crystal  symmetry  system  functional  remark  result  measured
HfZrSi  #46  -  PET-OMat-S (machine-learned potential)  -  mean atomic volume 19.1 Å^3/atom  -
AlPbO3  #162  -  GGA-PBEsol  -  G_VRH 33.01 GPa; Young's modulus (Voigt–Reuss–Hill average) 87.08 GPa; C11 192.0 GPa; C12 60.84 GPa; C13 34.10 GPa  -
Sn2HgO2Cl2  #12  -  HSE  -  computed band gap Eg 2.77 eV  -
CuSn5  #65  at the lattice parameters of AgSn5  GGA-PBEsol  without LO-TO splitting  highest Γ-point phonon frequency 112 cm-1  -
Al2C3N6  #167  -  SevenNet-l3i5 (machine-learned potential)  -  frequency of the lowest Γ-point optical mode (negative values denote imaginary frequencies) 107.8 cm-1  -
TeO2  #5  -  RPA@r2SCAN  doubtful: it includes the strain energy of another functional's geometry  formation energy per atom -1.05 eV/atom  TeO2 (P41212): formation enthalpy -323.42 kJ/mol (298 K)
LaRh2NiB  #123  -  HSE  -  formation energy per atom -0.76 eV/atom  -
ZnPb2Br5Cl  #8  -  GGA-PBEsol  -  formation energy per atom -1.02 eV/atom  -
HgMoO4  C2/c  +2.4% biaxial strain in the (100) plane  DD-RSH-CAM  -  computed Eg (direct) 4.930 eV  -
La2Y2Sn2O  #139  -  GGA-PBEsol  -  formation energy per atom -1.47 eV/atom  -
In3Al3PAs5  #156  -  GGA-PBEsol  -  transverse wave speed cT in a polycrystalline solid 2.646 km s⁻¹; θD from the mean sound velocity 300.5 K  -
β-NaFeO2-type ZnGeN2  -  +2% strain applied along the [100] axis  GGA-PBEsol  without LO-TO splitting  highest Γ-point phonon frequency 754 cm-1  unstrained ZnGeN2 (Pna21): highest zone-centre phonon 785.9 cm⁻¹ (single crystal, polarized micro-Raman)
InAl2N3  #44  ε_biax = +0.5% in the (010) plane  r²SCAN  -  a 3.227 angstrom; lattice constant b 9.690 angstrom; cell length c 4.601 angstrom; D_calc 4.865 g/cm3; ⟨dNN⟩ 1.929 angstrom; shortest In nearest-neighbour distance 2.141 angstrom  -
Ru3ZrSi2  #164  -  WC  -  D(E) averaged from about 0.4 eV below to about 0.4 eV above EF 0.213 states/eV per atom  -
CdAl2Te2Se2  #5  -  GGA-PBEsol  -  computed Eg (direct) 1.538 eV  -
GaAl3As4  #164  -  optB88-vdW  -  D(E) averaged from about 0.2 eV below to about 0.2 eV above EF 0.304 states/eV per atom  -